DFT results

germanium oxide (Pna2_1, No. 33) was studied in PET-OMAD-S (machine-learned potential) (remark: without LO-TO splitting), where its highest zone-center phonon frequency equals 906 cm-1. Experimentally, GeO2 (rutile-type, P42/mnm) has a highest zone-centre phonon of 873 cm⁻¹ (300 K, micro-Raman spectroscopy).